Simulation summary

Formula, Symmetry, System, experiment, Theory, Remark, Theoretical smallest direct gap [eV]
O5 Ta2, "Pmmn, orthorhombic", -, "O5 Ta2 (Amm2): band gap = 4.0 eV (powder, diffuse reflectance)", GGA-PBEsol, -, 2.823
Pd1 S1 Se1, "P21/c, monoclinic", "(010)-oriented surface, 8.6 Å film", "bulk Pd1 S1 Se1 (alloy, Pbca): band gap = 0.65 eV", GGA-PBEsol, doubtful: the gap is so narrow that the bands may be crossed or inverted, 0.545
Ga2 In1 Se3, "Cm, monoclinic", -, -, HSE06@PBE, -, 1.324
In1 S1 Sb1 Te2, "R3m, rhombohedral", "atomically thin sheet, 2 layers", -, HSE06@PBE, -, 1.238
Pt1 S8 Sn1 Zr2, "C2/m, monoclinic", "atomically thin sheet, 2 layers", -, SCAN, -, 1.407
ordered Sn0.5Si0.5O2, "Cmmm, orthorhombic", "(010)-oriented surface, 16.1 Å film", -, GGA-PBE, -, 1.543
rock salt MgSe, "Fm-3m, cubic", "(110)-oriented surface, 9.7 Å film", "bulk MgSe (zinc blende, F-43m): band gap = 4.05 eV (300 K)", HSE, -, 1.607
vacancy-ordered double perovskite Cs2TiCl6, -, -, -, GGA-PBE, -, 2.287
α-quartz SiO2, P3221, "(0001) surface, 16.4 Å film", "bulk SiO2 (P42/mnm): optical gap = 8.75 eV (single crystal, 290 K, optical absorption threshold)", HSE06@PBE, -, 5.791
Ge5 Si1, "Imm2, orthorhombic", -, -, r²SCAN, -, 0.931
S1 Se1 W1, "R3m, rhombohedral", "atomically thin sheet, 3 layers", "S1 Se1 W1 (alloy, P63/mmc): optical gap = 1.77 eV (1 layer, micro-photoluminescence peak)", PBEsol+D3(BJ)-ATM, -, 0.943
alumotantite (AlTaO4), -, "(010)-oriented surface, 16.9 Å film", -, PBE0@PBE, -, 5.943